Computed values

We ran PBEsol+DMFT on TiPdAl (space group P6$_3$/mmc) and found that its largest lasting moment of a d shell in the paramagnet is 0.209 μB, its largest instantaneous moment of a d shell is 1.652 μB and its mass enhancement of the quasiparticles is 1.187.
When BaMgH$_2$O$_2$At$_2$ (space group Cm) is calculated with r2SCAN+rVV10, the calculated smallest direct gap is 2.900 eV.
We ran PBEsol+U on CdCo$_3$O$_4$ (space group R$\bar{3}$m) (remark: not the ground state) and found that its density of states within about 0.2 eV of the Fermi level is 0.664 states/eV per atom, its spin polarisation near the Fermi level is -99.91 % and its largest spin moment on one atom is 2.735 μB.
When wurtzite GaP (space group P63mc) is calculated with r2SCAN, the volume is 20.3 Å³/atom. In experiments on GaP (F-43m), the volume is 20.24 Å³/atom (diffraction).
When InAl$_3$P$_3$Sb (space group R3m) is calculated with HISS, the electron effective mass is 0.32 m_e.
We ran PET-MAD-S 1.6 (machine-learned potential) on RbNaZrF$_6$ (space group P312) and found that its shear modulus (Hill average) is 10.17 GPa, its Young's modulus (Hill average) is 26.65 GPa, its elastic constant C11 is 41.77 GPa, its elastic constant C12 is 23.75 GPa, its elastic constant C13 is 15.15 GPa and its elastic constant C33 is 27.70 GPa.
When GaAl$_3$PAs$_3$ (space group Pm) is calculated with LDA, the formation energy is -0.46 eV/atom.
We ran OFR2 on Al5Ga (space group Cmmm) and found that its volume is 16.0 Å³/atom.
We ran r2SCAN on TiW$_2$Al$_2$ (space group P4/mbm) and found that its formation energy is -0.09 eV/atom.
When Ca2CoO3 (space group Immm) is calculated with CHGNet 0.3.0 (machine-learned potential), the bulk modulus is 82 GPa.
We ran r2SCAN on Sn$_2$PbSi (space group P3m1) and found that its density of states within about 0.2 eV of the Fermi level is 0.177 states/eV per atom.
We ran PBEsol on Sc$_3$WZn$_2$ (space group P4/mmm) and found that its volume is 18.0 Å³/atom.